compound & space group & system & method & volume [Å³/atom] & lab value \\
\hline
hexagonal NiNbS$_4$ & P-6m2, #187 & - & vdW-DF-cx & 18 & - \\
rhombohedral B$_2$NAs & R3m, #160 & - & PET-MAD-S 1.6 (machine-learned potential) & 10 & - \\
spinel CuCrTiS$_4$ & Imma, #74 & biaxial ε$_∥$ = -0.5%, (100) plane & MACE-MPA-0 (machine-learned potential) & 18 & - \\
orthorhombic CaCuOTe & Pmmm, #47 & - & SevenNet-l3i5 (machine-learned potential) & 22 & - \\
trigonal InAl$_2$N$_2$As & P3m1, #156 & - & revPBE+D3(BJ) & 15 & - \\
Ge5SiN8 & Pm & - & CHGNet 0.3.0 (machine-learned potential) & 12 & - \\
hexagonal TiCuSb & P6$_3$/mmc, #194 & - & SevenNet-l3i5 (machine-learned potential) & 17 & - \\
B2 TiAl & - & - & EAM (force field) & 18 & - \\
monoclinic BeZnSTe & Cm, #8 & - & MACE-MPA-0 (machine-learned potential) & 21 & - \\
Mn2SeTe & P-6m2 & -0.8% biaxial strain in the (0001) plane & GGA-PBE & 21 & - \\
cubic Mo$_3$Sb$_7$ & Im-3m, #229 & under 1 GPa pressure & GGA-PBE & 22 & - \\
orthorhombic ZrTi$_2$NbSi$_8$ & Pmm2, #25 & - & MACE-MPA-0 (machine-learned potential) & 15 & - \\
hexagonal ZrSiO$_4$ & P6$_3$mc, #186 & - & PET-MAD-S 1.6 (machine-learned potential) & 23 & ZrSiO4 (I41/amd): volume 10.94 Å³/atom (diffraction) \\
zinc-blende GaN & F-43m & - & LAK & 12 & GaN (P63mc): volume 11.52 Å³/atom (diffraction) \\
monoclinic BaSr$_2$Sn$_3$O$_6$ & C2, #5 & biaxial ε$_∥$ = -1.2%, (001) plane & PET-OMat-S (machine-learned potential) & 18 & - \\
tetragonal PbTiO$_3$ & P4mm, #99 & biaxial ε$_∥$ = +3.6%, (001) plane & GGA-PBEsol & 13 & unstrained PbTiO3 (P4mm): volume 12.66 Å³/atom (90 K, diffraction) \\
wurtzite BeTe & - & - & LDA & 21 & - \\
trigonal TiMoNb$_2$Co$_8$ & P3m1, #156 & - & GGA-PBEsol & 12 & - \\
orthorhombic Cr$_2$OSI$_2$ & Pmm2, #25 & under 1 GPa pressure & LDA & 21 & - \\
monoclinic ordered Hf$_{0.5}$Ti$_{0.5}$Si$_{0.5}$Ge$_{0.5}$ & Pm, #6 & biaxial ε$_∥$ = -2%, (001) plane & GGA-PBEsol & 16 & - \\
orthorhombic IrPtGe$_2$ & Pmn2$_1$, #31 & under 6 GPa pressure & r²SCAN & 15 & - \\
tetragonal MgLaScO$_4$ & I4mm, #107 & - & MACE-MPA-0 (machine-learned potential) & 13 & - \\
trigonal Mg$_2$GeO$_4$ & P-3m1, #164 & - & r²SCAN & 11 & Mg2GeO4 (Fd-3m): volume 10.01 Å³/atom (diffraction) \\
BaCaF2Cl2 & R-3m & at 4 GPa & GGA-PBE & 22 & - \\
BaSnO2S & P4/mmm & at 2 GPa & PBE+D3 & 18 & - \\
TaNbS2Te2 & P3m1 & - & rev-vdW-DF2 & 23 & - \\
monoclinic InGaAlP$_3$ & Cm, #8 & biaxial ε$_∥$ = +0.8%, (100) plane & GFN1-xTB (tight binding) & 23 & - \\
tetragonal V$_4$CoSb$_2$ & I4/mcm, #140 & - & GGA-PBE & 16 & - \\
trigonal HfSSe & P-3m1, #164 & under 4 GPa pressure & rev-vdW-DF2 & 22 & - \\
K2PdBr4 & P4/mmm & - & PET-MAD-S 1.6 (machine-learned potential) & 34 & volume 33.79 Å³/atom (diffraction) \\
C3Si & P3m1 & - & r²SCAN & 8 & - \\
orthorhombic CuPd$_5$P$_2$As$_2$ & Fmm2, #42 & biaxial ε$_∥$ = -2.4%, (010) plane & GGA-PBEsol & 17 & - \\